{"formula": "ordered Cd0.8Zn0.2Te", "sg": "Imm2, #44", "case": "under biaxial strain of -1% in the (001) plane", "xc": "r²SCAN", "lattice parameter along the a axis [Å]": 4.519, "b lattice parameter [Å]": 22.66, "c [Å]": 6.556, "ρ_calc [g/cm3]": 5.704, "mean nearest-neighbor separation [Å]": 2.757, "min. Te–1NN distance [Å]": 2.647}
{"formula": "La3NbO7", "sg": "Cmcm, #63", "case": "uniaxial strain ∥ [100]: +1.2%", "xc": "r²SCAN", "lattice parameter along the a axis [Å]": 11.32, "b lattice parameter [Å]": 7.518, "c [Å]": 7.743, "ρ_calc [g/cm3]": 6.267, "mean nearest-neighbor separation [Å]": 2.161, "min. O–1NN distance [Å]": 1.996, "measured": "La3NbO7 (Cmcm): a = 11.176, b = 7.639, c = 7.761 Å (polycrystal, X-ray diffraction, on the paper's own axes)"}
{"formula": "ordered Ga0.6Al0.4P0.4Sb0.6", "sg": "R3m, #160", "xc": "PET-OMAD-S (machine-learned potential)", "volume per atom [Å3/atom]": 25.0}
{"formula": "ordered W0.5Mo0.5N", "sg": "P3m1, #156", "xc": "PBE", "second-order elastic constant C33 [GPa]": 626.7, "second-order elastic constant C44 [GPa]": 50.43}
{"formula": "Rb3NaV2O7", "sg": "C2221, #20", "xc": "PBE+U", "formation energy from the elements [eV per atom]": -2.37}
{"formula": "BaPbTi2O6", "sg": "Pmm2", "case": "-3% biaxial strain in the (100) plane", "xc": "AM05", "remark": "doubtful: it relaxed to a cell whose proportions differ from the given one's by over 8%", "electron band mass [m0]": 0.67}
{"formula": "ZrTi2Nb2N5", "sg": "R3m, #160", "case": "uniaxial strain ∥ [0001]: -1.2%", "xc": "r²SCAN", "average lateral strain [%]": 0.436}
{"formula": "ordered Sn0.5Si0.25Ge0.25O2", "sg": "Pmmm, #47", "case": "+1% strain along [100], no Poisson relaxation", "xc": "r²SCAN+D3(BJ)", "calculated band gap Eg [eV]": 1.67}
{"formula": "ordered Mg0.5Cd0.5Te", "sg": "R3m, #160", "xc": "PBE", "second-order elastic constant C33 [GPa]": 57.26, "second-order elastic constant C44 [GPa]": 11.18, "Poisson's ratio (Voigt–Reuss–Hill average)": 0.335, "isotropic aggregate VP [km s⁻¹]": 3.355, "polycrystalline transverse sound velocity [km s⁻¹]": 1.670, "Debye temperature from elastic wave velocities [K]": 170.0}
{"formula": "ordered Sn0.5Ge0.5Se", "sg": "Pmc21, #26", "xc": "GW (G0W0@PBE)", "calculated direct gap Eg,dir [eV]": 1.187}
{"formula": "CuAlSe2 (copper aluminum diselenide)", "sg": "R-3m, #166", "xc": "PBEsol", "frequency of the lowest Γ-point optical mode (negative values denote imaginary frequencies) [cm⁻¹]": 74.34, "one-third of the trace of the high-frequency dielectric tensor": 7.919, "mean long-wavelength refractive index": 2.814, "measured": "CuAlSe2 (chalcopyrite, I-42d): electronic permittivity 6.3 (from refractive index squared), refractive index 2.6"}
{"formula": "K2SnO3 (potassium stannate)", "sg": "Pnma, #62", "case": "(100) biaxial strain, ε∥ = +4.5%, ε⊥ = 0", "xc": "PBE", "calculated direct gap Eg,dir [eV]": 2.228}
{"formula": "LaYS3 (lanthanum yttrium sulfide)", "sg": "P3m1, #156", "case": "uniaxial strain ∥ [11-20]: -0.5%", "xc": "PBEsol", "E_strain [meV per atom]": 0.047, "uniaxial stress (+ tensile, − compressive) [GPa]": -0.118}
{"formula": "Co3Bi2S2", "sg": "C2/m, #12", "xc": "MACE-MPA-0 (machine-learned potential)", "formation energy from the elements [eV per atom]": -0.24}
{"formula": "Fe3PtNi8", "sg": "Pmmm", "xc": "PBEsol", "volume per atom [Å3/atom]": 11.1}
{"formula": "ordered Ga0.25Al0.75N", "sg": "R-3m, #166", "case": "under biaxial strain of +1.5% in the (11-20) plane", "xc": "PBE", "E_strain [meV per atom]": 7.160, "average of the two in-plane principal stresses (tension taken as positive) [GPa]": 8.677}
{"formula": "AuCu3-type ScGa3", "case": "lattice parameters set to ScAl3 values", "xc": "vdW-DF-C09", "electronic density of states near the Fermi level (within about 0.2 eV) [states/eV per atom]": 0.455, "average Fermi velocity [10⁵ m/s]": 6.037}
{"formula": "IrAl2", "sg": "P4/mmm, #123", "xc": "LDA", "electronic density of states near the Fermi level (within about 0.2 eV) [states/eV per atom]": 0.332, "average Fermi velocity [10⁵ m/s]": 8.305}
{"formula": "GeWSe4", "sg": "P2/m, #10", "xc": "rev-vdW-DF2", "electronic density of states near the Fermi level (within about 0.2 eV) [states/eV per atom]": 0.377}
{"formula": "HfGeO4 (hafnium germanate)", "sg": "Cmmm, #65", "case": "under biaxial strain of +3% in the (001) plane", "xc": "HSE06@PBE", "calculated direct gap Eg,dir [eV]": 3.436}
{"formula": "GeBiSbTe4", "case": "two-dimensional (2D) nanosheet, isotropic in-plane strain of +2%", "xc": "HSE06", "remark": "doubtful: it includes the strain energy of another functional's geometry", "E_strain [meV per atom]": 13.64}
{"formula": "hexagonal-diamond Ge", "sg": "P63/mmc", "case": "at 4.5 GPa", "xc": "Tersoff (force field)", "remark": "without LO-TO splitting", "highest-frequency Γ mode without LO–TO splitting [cm⁻¹]": 353, "measured": "Ge (4-layer polytype, P63/mmc) at ambient pressure: highest zone-centre phonon 299 cm⁻¹ (powder, Raman)"}
{"formula": "AgNbO3 (silver niobate)", "sg": "Cmcm, #63", "case": "uniaxial strain ∥ [001]: -1%", "xc": "PBEsol", "distance from Ag to its farthest first-shell neighbor [Å]": 2.933, "average lateral strain [%]": 0.256}
{"formula": "HfWC", "sg": "P3m1, #156", "xc": "PET-OMat-S (machine-learned potential)", "frequency of the lowest Γ-point optical mode (negative values denote imaginary frequencies) [cm⁻¹]": 119.2}
{"formula": "Sn2SeTe", "sg": "R-3m", "xc": "PBEsol", "volume per atom [Å3/atom]": 28.6}
{"formula": "NiTiO3 (nickel titanate)", "sg": "R3c, #161", "case": "under biaxial strain of +1% in the (0001) plane", "xc": "r²SCAN", "total magnetic moment per atom [μB per atom]": 0.00, "measured": "unstrained NiTiO3 (R-3): saturation moment per atom 0.446 μB (in a saturating field, 1.5 K, pulsed-field magnetisation)"}
{"formula": "ordered Mg0.2Cd0.2Hg0.6Te", "sg": "Imm2, #44", "xc": "PBEsol", "volume per atom [Å3/atom]": 34.2}
{"formula": "Mg2Ge2N3Cl3", "sg": "R3, #146", "case": "under biaxial strain of +1.2% in the (10-10) plane", "xc": "PBEsol", "E_strain [meV per atom]": 1.907, "average of the two in-plane principal stresses (tension taken as positive) [GPa]": 1.879}
{"formula": "hexagonal molybdenum phosphide", "case": "under biaxial strain of -3% in the (0001) plane", "xc": "revPBE", "volume per atom [Å3/atom]": 14.1, "measured": "unstrained MoP (P-6m2): volume 14.35 Å³/atom (diffraction)"}
{"formula": "MnTe (manganese telluride)", "sg": "P63/mmc, #194", "xc": "MACE-MPA-0 (machine-learned potential)", "volume per atom [Å3/atom]": 23.9, "measured": "volume 25.08 Å³/atom (diffraction)"}
{"formula": "BiAsSeTe2", "case": "two-dimensional (2D) nanosheet", "xc": "r²SCAN", "IP [eV]": 5.28}
{"formula": "SnPtS4", "sg": "P-3m1", "xc": "PBE+D3(BJ)", "calculated direct gap Eg,dir [eV]": 1.298}